Calculated properties

monoclinic Sr2ZrSnO6 (space group P21/c, No. 14) by DFT-r2SCAN → dominant Raman mode frequency 236 1/cm, Raman peak area percent (strongest line) 16, absolute Raman efficiency of the dominant peak 31 ×10⁻⁹ per cm per sr, total Raman scattering efficiency S 200 ×10⁻⁹ per cm per sr, ⟨ε∞⟩ 4.01
orthorhombic KB5O6(OH)4·2H2O (space group Aea2, No. 41) by r2SCAN+rVV10 and r2SCAN → dominant Raman mode frequency 2995 1/cm, Raman peak area percent (strongest line) 20, absolute Raman efficiency of the dominant peak 36 ×10⁻⁹ per cm per sr, total Raman scattering efficiency S 180 ×10⁻⁹ per cm per sr, ⟨ε∞⟩ 2.15
monoclinic germanium oxide (space group C2, No. 5) by DFT-r2SCAN → dominant Raman mode frequency 404 1/cm, Raman peak area percent (strongest line) 76, absolute Raman efficiency of the dominant peak 240 ×10⁻⁹ per cm per sr, total Raman scattering efficiency S 320 ×10⁻⁹ per cm per sr, ⟨ε∞⟩ 2.61 [experimental value: GeO2 (P42/mnm): electronic permittivity 4.1 (in the basal plane)]
CaLaAlO4 (space group I4mm) by DFT-r2SCAN → dominant Raman mode frequency 290 1/cm, Raman peak area percent (strongest line) 20, absolute Raman efficiency of the dominant peak 15 ×10⁻⁹ per cm per sr, total Raman scattering efficiency S 72 ×10⁻⁹ per cm per sr, ⟨ε∞⟩ 3.98